AsF3 [Ama2] by evGW0@PBEsol (remark: doubtful: the result may owe much to the strain of another method's geometry) → power reflection coefficient at 589 nm 3.432 %, index of refraction at 589 nm 1.455, index of refraction at 193 nm 1.562, optical extinction coefficient at a wavelength of 193 nm 0.000
Mg3Zn2S2Te3 [Imm2] by DFT-r2SCAN → mass density 3.977 g/cm^3, ⟨d_NN⟩ 2.565 Å, a 4.274 Å, b lattice parameter 4.277 Å, c-axis lattice parameter 29.72 Å, Mg-site bond length averaged over the 4 nearest neighbours 2.667 Å
IrCoSi4 [R-3m] by MACE-MPA-0 (machine-learned potential) → Voigt–Reuss–Hill shear modulus 39.69 GPa, VRH-averaged elastic modulus E 110.8 GPa, c11 225.9 GPa, c12 141.7 GPa, c13 149.6 GPa, c33 271.4 GPa
NaGaCl3Br [Cm], uniaxial [010] strain of -3.6% by PBE0 → calculated band-gap energy 6.05 eV
LuFeNO [P4/mmm], ↑↑ spin arrangement by DFT-HSE06 → magnetic moment per atom 1.00 μ_B/atom
Hf11Mo [Immm] by DFT-PBEsol (remark: without LO-TO splitting) → highest phonon wavenumber at q = 0 (without LO–TO splitting) 208 cm⁻¹
Hf4FeAl2O [P-3m1] by SevenNet-0 (machine-learned potential) → mean atomic volume 17.2 Å^3/atom
Mo15Sn2Se19 [R-3c], under biaxial strain of -2% in the (0001) plane by GFN1-xTB (tight binding) → E(ε) − E(0) 4.004 meV per atom, average in-plane stress (σ_xx + σ_yy)/2 (tensile > 0) -1.494 GPa
Cr3Ge [Fm-3m], +1% biaxial strain in the (111) plane by LDA (VWN) → DOS near E_F (about ±0.2 eV) 1.075 states/eV per atom, mean magnitude of the group velocity on the Fermi surface 2.447 10⁵ m/s, spin polarization near E_F -5.98 %, highest spin magnetic moment among all atomic sites 0.576 μB
ordered TiMnCoGa0.5Al0.5 [P-4m2] by DFT-PBEsol → lowest optical-branch frequency at the BZ center (negative for an imaginary mode) 158.4 cm⁻¹
CaRhCoP2 [I-4m2] by DFT-PBEsol → mean atomic volume 14.5 Å^3/atom
HfSe2 [R-3m] by rev-vdW-DF2 → mean atomic volume 25.6 Å^3/atom
Ge5Si2 [R3m], P = 1.5 GPa by DFT-PBEsol → mean atomic volume 21.5 Å^3/atom
LiAgC2 [P-6m2], under biaxial strain of -1.5% in the (0001) plane by TPSS → calculated band-gap energy 1.40 eV
scheelite LuVO4, +2.25% [001]/[100] shear strain by B3LYP → calculated direct gap E_g,dir 4.385 eV [measured: unstrained LuVO4 (I41/amd): band gap = 3.76 eV (optical absorption)]
ordered In0.5Ga0.5S0.5Te0.5 [Ima2], P = 3 GPa by DFT-r2SCAN → a 6.702 Å, b lattice parameter 7.616 Å, c-axis lattice parameter 7.887 Å, mass density 5.678 g/cm^3, ⟨d_NN⟩ 2.729 Å, shortest bond length from Ga to its first coordination sphere 3.149 Å